compound; space group; system; observed; theory; remark; result
Pt3IrSi2; P-4m2; -; -; DFT-HSE06; -; "density of states within about 0.2 eV of the Fermi level 0.113 states/eV per atom; shear modulus (Hill average) 100.3 GPa; Young's modulus (Hill average) 265.3 GPa; Poisson's ratio (Hill average) 0.323; longitudinal speed of sound in a polycrystal 4.990 km/s; transverse speed of sound in a polycrystal 2.553 km/s"
RhGa2In; I-4m2; -; -; HISS; -; "density of states within about 0.2 eV of the Fermi level 0.471 states/eV per atom; mean Fermi velocity 6.179 10⁵ m/s"
infinite-layer SrCuO2; P4/mmm; +6.75% [110]/[001] shear strain; -; AM05; -; "density of states within about 0.2 eV of the Fermi level 0.179 states/eV per atom; mean Fermi velocity 6.719 10⁵ m/s; energy relative to the unstrained cell 9.785 meV/atom; shear stress 3.554 GPa"
Cu2MnGeS2Te2; Fmm2; -; -; DFT (LDA); -; "density of states within about 0.2 eV of the Fermi level 0.201 states/eV per atom; spin polarisation near the Fermi level 6.41 %; largest spin moment on one atom 4.345 μB"
Sc-Rh-Ni-Cu compound ScRhNiCu; F-43m; -; -; DFT-PBEsol; doubtful: the average over energy may be far from the value at the Fermi level itself, and can even change the other way; density of states within about 0.2 eV of the Fermi level 0.642 states/eV per atom
Co-Ag compound Co2Ag3; R-3m; -; -; DFT (LDA); -; "density of states within about 0.2 eV of the Fermi level 1.153 states/eV per atom; spin polarisation near the Fermi level -73.95 %; largest spin moment on one atom 1.732 μB"
InGeTe2; R-3m; uniaxially strained by +0.5% along [1-100]; -; LDA (VWN); -; "density of states within about 0.2 eV of the Fermi level 0.442 states/eV per atom; mean Fermi velocity 7.170 10⁵ m/s"
Ir-Cu compound IrCu2; C2/m; -; -; DFT (LDA); -; density of states within about 0.2 eV of the Fermi level 1.152 states/eV per atom
WAl; P4/nmm; -; -; HSE12s+SOC; -; "density of states within about 0.2 eV of the Fermi level 0.368 states/eV per atom; mean Fermi velocity 5.403 10⁵ m/s"
PtSeTe; C2/m; -; -; rVV10; -; density of states within about 0.2 eV of the Fermi level 0.393 states/eV per atom
magnesium lanthanum iridium germanide (MgLaIrGe2); I-4m2; -; -; HSE03; -; density of states within about 0.2 eV of the Fermi level 0.338 states/eV per atom
MgZrZn2; Fm-3m; -; -; DFT (LDA); -; "density of states within about 0.2 eV of the Fermi level 0.327 states/eV per atom; mean Fermi velocity 5.353 10⁵ m/s"
molybdenum nickel silicide (MoNiSi); Imma; in the MoNiGa lattice; -; DFT-r2SCAN; -; "density of states within about 0.2 eV of the Fermi level 0.646 states/eV per atom; Drude plasma energy (mean over directions) 3.186 eV; resistivity times mean free path, ρλ (mean over directions) 15.03 10⁻¹⁶ Ω m²"
Ta2V3; Fmmm; at 12 GPa; -; HSE12s; -; density of states within about 0.2 eV of the Fermi level 0.923 states/eV per atom
barium manganese oxide (Ba2MnO3); Immm; -; -; DFT-r2SCAN; -; "density of states within about 0.2 eV of the Fermi level 0.124 states/eV per atom; spin polarisation near the Fermi level 3.09 %; largest spin moment on one atom 3.175 μB"
Nb-Ru-Mo compound NbRuMo2; F-43m; -; -; DFT-r2SCAN; -; "density of states within about 0.2 eV of the Fermi level 0.896 states/eV per atom; Drude plasma energy (mean over directions) 5.103 eV; resistivity times mean free path, ρλ (mean over directions) 8.690 10⁻¹⁶ Ω m²"
BaTiMnAs2O; Pmmm; -; -; DFT-HSE06; -; "density of states within about 0.2 eV of the Fermi level 0.157 states/eV per atom; spin polarisation near the Fermi level 9.21 %; largest spin moment on one atom 4.066 μB"
Zr2Zn2GaGe; P-6m2; -; -; optPBE-vdW; -; density of states within about 0.2 eV of the Fermi level 0.302 states/eV per atom
hafnium tantalum nitride (HfTaN); P3m1; in the HfZrN lattice; -; DFT-PBEsol; -; "density of states within about 0.2 eV of the Fermi level 0.259 states/eV per atom; mean Fermi velocity 4.096 10⁵ m/s; Drude plasma energy (mean over directions) 3.030 eV; Drude plasma energy (in the basal plane) 2.772 eV; Drude plasma energy (along c) 3.490 eV; resistivity times mean free path, ρλ (mean over directions) 27.44 10⁻¹⁶ Ω m²"
Hf-Ti-Ir compound Hf3TiIr4; Imm2; (100) biaxial strain, ε = -1%; -; SCAN; -; density of states within about 0.2 eV of the Fermi level 0.599 states/eV per atom
Ta-W-Pt compound Ta6WPt; I4/mmm; -; -; optB88-vdW; -; density of states within about 0.2 eV of the Fermi level 0.584 states/eV per atom
Hf-Ir-Au compound Hf4IrAu; P4/mmm; uniaxially strained by +3% along [001]; -; DFT (LDA); -; "density of states within about 0.2 eV of the Fermi level 0.520 states/eV per atom; uniaxial stress, positive in tension 3.050 GPa"
Ta-Co-Al compound TaCo2Al; Fm-3m; -; ordered moment = 0.75 μB (for Co); r2SCAN+rVV10; -; "density of states within about 0.2 eV of the Fermi level 0.205 states/eV per atom; mean Fermi velocity 4.941 10⁵ m/s; spin polarisation near the Fermi level 100 %; largest spin moment on one atom 1.159 μB"
NiAs-type SnCu; P63/mmc; +2.4% biaxial strain in the (10-10) plane; -; HSE03; doubtful: the k-mesh, or the interpolation on it, may be too coarse; "density of states within about 0.2 eV of the Fermi level 0.302 states/eV per atom; mean Fermi velocity 12.24 10⁵ m/s"